First-principles data

HSE06 hybrid DFT gives Sr2CaWO6 (space group P21/c) a theoretical smallest direct gap of 4.70 eV. Experimentally, it has a band gap of 3.51 eV (double perovskite, powder, optical gap quoted from earlier work).

HSE06 hybrid DFT gives Lu5Ag3F18 (space group P-6, no. 174) a theoretical smallest direct gap of 4.96 eV, a mass density of 7.64 g/cm³ and an energy relative to competing phases of 26 meV atom⁻¹.

HSE06 hybrid DFT gives CsPbCl3 (cesium lead chloride) (space group P-1, no. 2) a theoretical smallest direct gap of 4.78 eV.

r2SCAN meta-GGA predicts that Na3MnSnP3 (space group P-4m2, no. 115) has a theoretical smallest direct gap of 0.34 eV.

HSE06 hybrid DFT gives Rb5AuSn4 (space group P-1, no. 2) a theoretical smallest direct gap of 1.34 eV.

HSE06 hybrid DFT gives Cs2C7N10 (space group P1, no. 1) a theoretical smallest direct gap of 3.35 eV.

optB86b-vdW predicts that LiOH (lithium hydroxide) (space group P4/nmm, no. 129) has a theoretical smallest direct gap of 4.21 eV.

HSE06 hybrid DFT predicts that CdInBr3 (space group Cmcm) has a theoretical smallest direct gap of 3.35 eV.

GGA-PBE gives K2PdBr4 (potassium tetrabromopalladate(II)) (space group P4/mmm, no. 123) a theoretical smallest direct gap of 1.23 eV. Experimentally, K2PdBr4 (P4/mmm) has an optical gap of 1.82 eV (single crystal, 8 K, optical absorption).

HSE06 hybrid DFT predicts that Tl4PbO3 (space group P3m1, no. 156) has a theoretical smallest direct gap of 1.17 eV and a mass density of 9.45 g/cm³.

HSE06 hybrid DFT predicts that K2MgCl4 (space group I4/mmm, no. 139) has a theoretical smallest direct gap of 6.63 eV.

HSE06 hybrid DFT gives NbI3Br2 (space group P-1) a theoretical smallest direct gap of 1.71 eV.

r2SCAN meta-GGA predicts that BaC4O4 (barium squarate) (space group I4/mcm, no. 140) has a theoretical smallest direct gap of 3.12 eV.

HSE06 hybrid DFT predicts that LiLaS2 (space group Pna21) has a theoretical smallest direct gap of 3.12 eV.

GGA-PBE gives TlI (space group I41/a) a theoretical smallest direct gap of 2.40 eV. Experiment gives TlI (Cmcm) a band gap of 2.8 eV.

HSE06 hybrid DFT predicts that Ag6V2O7 (space group R-3) has a theoretical smallest direct gap of 1.93 eV.